Calculated properties

* CaHgSn (10-10) (#186), film 12.5 angstroms in thickness: DFT-HSE06 theoretical band gap 0.00 eV
* MgHg2SSe2 (010) (#36), film 7.3 angstroms in thickness: HSE12s theoretical band gap 2.11 eV
* Mn2GaGe (110) (#107), film 7.7 angstroms in thickness: DFT-HSE06 theoretical band gap 0.00 eV
* Fe3RhPd2 (100) (#65), film 5.7 angstroms in thickness: PBEsol+DMFT theoretical band gap 0.00 eV
* ScGaN2 (#12): DFT-HSE06 theoretical band gap 2.37 eV
* LiAuC2 (11-20) (#187), film 13.1 angstroms in thickness: DFT (LDA) theoretical band gap 1.23 eV
* Cr2As (P4/nmm), (100) surface, 10.5 Å film: DFT-r2SCAN (remark: doubtful) theoretical band gap 0.00 eV
* MgLa2Zn (110) (#123), film 10.7 angstroms in thickness: DFT-HSE06 theoretical band gap 0.00 eV
* KO3I (010) (#11), film 9.6 angstroms in thickness: HSE06@PBE theoretical band gap 4.63 eV; vs experiment: bulk KO3I (P1): optical gap = 4.02 eV (single crystal, 298 K, optical absorption edge)
* Ni2Al2Se5 (P-3m1), sheet, 2 layers: DFT-HSE06 (remark: not the ground state; doubtful) theoretical band gap 0.00 eV
* In2TeS (110) (#31), film 12.5 angstroms in thickness: AM05 (remark: doubtful) theoretical band gap 1.05 eV
* MgHgO2 (#15): DFT-HSE06 theoretical band gap 3.44 eV
* YScAg4 (#65): DFT-HSE06 theoretical band gap 0.00 eV
* Pb2CdSeTe2 (11-20) (#156), film 6.6 angstroms in thickness: DFT-HSE06 theoretical band gap 1.19 eV
* InGaAl8As8Sb2 (#5): B1WC theoretical band gap 1.55 eV
* CuAl2-type iron digermanide: DFT-PBEsol theoretical band gap 0.00 eV; vs experiment: band gap = 0 eV (metallic, no gap)
* Sc2VC2 (110) (#15), film 9.1 angstroms in thickness: OFR2 theoretical band gap 0.00 eV
* MoNi2 (11-20) (#191), film 10.1 angstroms in thickness: GAM theoretical band gap 0.00 eV
* Nb6Cr7 (R-3m), (10-11) surface, 8.3 Å film: DFT-HSE06 theoretical band gap 0.00 eV
* VCu2 (10-10) (#191), film 10.7 angstroms in thickness: DFT-HSE06 theoretical band gap 0.00 eV
* CoNi3Pt4Se16 (#1): DFT-PBEsol theoretical band gap 0.00 eV
* RbNbCl6 (11-20) (#166), film 19.2 angstroms in thickness: HSE12s theoretical band gap 3.37 eV
* CaInO2Cl (#12): vdW-DF-cx theoretical band gap 2.89 eV
* MoRuNi (P21/m), (010) surface, 10.6 Å film: DFT-HSE06 theoretical band gap 0.00 eV